With LDA, we obtain for SnSi$_{7}$ (tin silicide) in P3m1, no. 156 (with the lattice vectors of GeSi$_{7}$) a calculated band gap of 0.00 eV. With GW (G₀W₀@PBE), we obtain for Al4AsSb3 in P-4m2 a calculated band gap of 1.49 eV. Calculations on half-Heusler TiNiGe in F-43m with LDA yield a calculated band gap of 0.67 eV. Calculations on LiZnAs in F-43m (on the lattice of LiZnP) with GW (G₀W₀@PBE) yield a calculated band gap of 1.32 eV. Measurements on unstrained LiZnAs (F-43m) find a band gap of 1.51 eV. With B3LYP, we obtain for CdAs2 in I4122 (-2.4% biaxial strain in the (001) plane) (remark: doubtful: the step to a band edge, which was taken from another method's bands, may not hold here) a calculated band gap of 1.06 eV. In the lab, unstrained CdAs2 (I4122) shows a band gap of 1.0 eV (298 K). Calculations on NbTaMo2 in Fm-3m with LDA yield a calculated band gap of 0.00 eV. Calculations on CsCl-type IrAl with RPBE yield a calculated band gap of 0.00 eV. With GGA-PBEsol, we obtain for D022 vanadium trialuminide in I4/mmm, no. 139 (+3% axial strain in the [110] direction) a calculated band gap of 0.00 eV. Calculations on cubic boron arsenide (uniaxial [001] strain of +2.4%, laterally clamped) with GW (G₀W₀@PBE) yield a calculated band gap of 1.61 eV. When unstrained BAs (cubic (zinc blende), F-43m) is measured, the band gap is 1.82 eV (single crystal, 300 K, UV-visible absorption). With HSE, we obtain for cubic indium phosphide in F-43m, no. 216 a calculated band gap of 1.29 eV. In experiments on it, the band gap is 1.34 eV (zinc blende, 300 K). With HSE06@PBE, we obtain for GaAlO3 in R3m (+1% biaxial strain in the (0001) plane) a calculated band gap of 3.75 eV. In experiments on GaAlO3 (alloy, R-3c), the band gap is 6.45 eV (film, XPS energy-loss onset). Calculations on CdBeSSe in P3m1 with HSEsol yield a calculated band gap of 2.87 eV. Calculations on NbSiC in P4/nmm, no. 129 with GGA-PBEsol yield a calculated band gap of 0.00 eV. Calculations on rhombohedral barium titanate in R3m, no. 160 (biaxial ε$_{∥}$ = +1%, (0001) plane) with GW (G₀W₀@LDA) yield a calculated band gap of 4.06 eV. Measurements on unstrained BaTiO3 (tetragonal, P4mm) find a band gap of 3.2 eV (approximate). Calculations on zinc-blende cadmium sulfide (under an applied pressure of 8 GPa) with GGA-PBEsol yield a calculated band gap of 1.21 eV. In experiments on CdS (sphalerite, F-43m) at ambient pressure, the band gap is 2.42 eV (298 K). With HSE, we obtain for 1T-SnSSe (biaxial ε$_{∥}$ = +2%, (0001) plane) a calculated band gap of 1.30 eV. Experiment gives SnSSe (alloy, P-3m1) a band gap of 1.59 eV (nanostructure, diffuse reflectance). With GGA-PBEsol, we obtain for GaYN2 in P-4m2 a calculated band gap of 0.37 eV. Calculations on xenotime-type lutetium phosphate with HSE06@PBE yield a calculated band gap of 8.00 eV. In experiments on it, the optical gap is 8.6 eV (host exciton creation energy). Calculations on zirconium silicate in I4$_{1}$/amd, no. 141 with HSE06@PBE yield a calculated band gap of 6.89 eV. Experimentally, it has a band gap of 6.5 eV (body-centred tetragonal, approximate). With HSE06@PBE, we obtain for cubic potassium hexafluorosilicate (under an applied pressure of 3 GPa) a calculated band gap of 10.40 eV. In the lab, K2SiF6 (Fm-3m) at ambient pressure shows an optical gap of 9.6 eV (powder, 7.3 K, exciton peak in synchrotron VUV luminescence excitation spectrum). With HSE06@PBE, we obtain for cassiterite (tin dioxide) (biaxial ε$_{∥}$ = -1.5%, (001) plane) a calculated band gap of 2.91 eV. In the lab, unstrained SnO2 (tetragonal, P42/mnm) shows a band gap of 3.6 eV. With GLLB-SC, we obtain for InAlP$_{2}$ (indium aluminum phosphide) in P3m1, no. 156 (biaxial ε$_{∥}$ = -0.8%, (0001) plane) a calculated band gap of 2.42 eV. In the lab, In0.5Al0.5P (zincblende random alloy, F-43m) shows a smallest direct gap of 2.6 eV (film, low-temperature optical absorption). With GFN1-xTB (tight binding), we obtain for AlB$_{3}$N$_{4}$ in P-43m, no. 215 a calculated band gap of 5.23 eV. With PBE0, we obtain for ScGaN2 in P3m1 a calculated band gap of 4.19 eV. Calculations on cubic strontium fluoride (under an applied pressure of 12 GPa) with HSE06@PBE yield a calculated band gap of 9.87 eV. With r²SCAN, we obtain for LiPN2 in I-42d (+2% uniaxial strain along [100]) a calculated band gap of 4.41 eV. With LDA, we obtain for C15 SrIr$_{2}$ (biaxial ε$_{∥}$ = -1.5%, (001) plane) a calculated band gap of 0.00 eV. In experiments on unstrained SrIr2 (Fd-3m), the band gap is 0 eV (a metal, no gap). With GGA-PBEsol, we obtain for NaCl-type strontium sulfide (shear strain of +1.5% between the [001] and [110] directions) a calculated band gap of 2.27 eV. In the lab, unstrained SrS (Fm-3m) shows a band gap of 4.1 eV. With LAK, we obtain for palladium sulfide in P4$_{2}$/mmc, no. 131 a calculated band gap of 0.23 eV. Experimentally, PdS (P42/m) has a band gap of 1.6 eV (approximate, n-type). Calculations on rock-salt strontium oxide (under an applied pressure of 3 GPa) with LDA yield a calculated band gap of 3.11 eV. Experiment gives SrO (Fm-3m) at ambient pressure a band gap of 5.8 eV. Calculations on NaCl-type barium oxide with PBE0@PBE yield a calculated band gap of 4.09 eV. In experiments on it, the band gap is 3.95 eV. Calculations on InAlPAs in P3m1, no. 156 with HSE06@PBE yield a calculated band gap of 1.97 eV.